DFT results

CdCl2-type NiI₂ by LAK -> lattice parameter along the a axis 4.048 Å, cell parameter along the c axis 20.628 Å [measured: a = 3.9 Å (rhombohedral layered, hexagonal setting, XRD)]
trigonal Pb₅Ge₃O₁₁ (P3, #143) by revTPSS -> volume 17.4 Å³/atom [measured: volume 16.76 Å³/atom (diffraction)]
wurtzite CdS by r2SCAN+D4 -> volume 25.1 Å³/atom [measured: volume 25.12 Å³/atom (diffraction)]
orthorhombic KV₄O₁₀ (Cmcm, #63) by rVV10 -> lattice parameter along the a axis 3.681 Å, unit cell dimension b 11.587 Å, cell parameter along the c axis 18.976 Å [measured: a = 3.678, b = 11.612, c = 18.633 Å (diffraction, on the paper's own axes)]
Ta3N5 (Cmcm) by DFT-LDA (remark: the highest of several in any direction) -> ωLO(Γ) 949 cm-1
orthorhombic LiClO₄ (Pnma, #62) by r2SCAN0 -> lattice parameter along the a axis 8.595 Å, unit cell dimension b 6.734 Å, cell parameter along the c axis 4.800 Å [measured: a = 8.657, b = 6.913, c = 4.832 Å (diffraction, on the paper's own axes)]
hexagonal La₂O₃ (P3̄m1, #164) by rVV10 -> volume 16.9 Å³/atom [measured: La2O3 (Ia-3): volume 18.62 Å³/atom (diffraction)]
hexagonal WC (P-6m2) by BEEF-vdW -> volume 10.5 Å³/atom [measured: volume 10.38 Å³/atom (diffraction)]
orthorhombic K₂O₂ (Cmce, #64) by PET-OMat (a learned potential that was trained on PBE), at its own relaxed structure and not DFT's -> volume 19.8 Å³/atom [measured: volume 19.10 Å³/atom (diffraction)]
Cs2Hg3I8 (Cm), on the r2SCAN+rVV10 structure by r2SCANh -> calculated bandgap 2.62 eV
delafossite LaCuO2 (R-3m) by revPBE -> ΔEf -2.22 eV/atom
galena (PbS) (Fm-3m) by revPBE -> volume 27.8 Å³/atom [measured: volume 25.98 Å³/atom (200 K, diffraction)]
tetragonal AuI (P4₂/ncm, #138) by DFT (PBEsol) -> volume 31.4 Å³/atom [measured: volume 32.48 Å³/atom (diffraction)]
rhombohedral perovskite CsGeI₃, on the r2SCAN+rVV10 structure by B3LYP (remark: it relaxed far from the starting structure) -> calculated lowest direct bandgap 1.56 eV [measured: band gap 1.6 eV]
rhombohedral AgTaO₃ (R3c, #161), on the r2SCAN structure by r2SCANh -> calculated bandgap 3.18 eV
A-type Pr2O3 (P-3m1) by r2SCAN+D3 -> lattice parameter along the a axis 3.888 Å, cell parameter along the c axis 6.050 Å [measured: a = 3.85, c = 6 Å (powder X-ray diffraction)]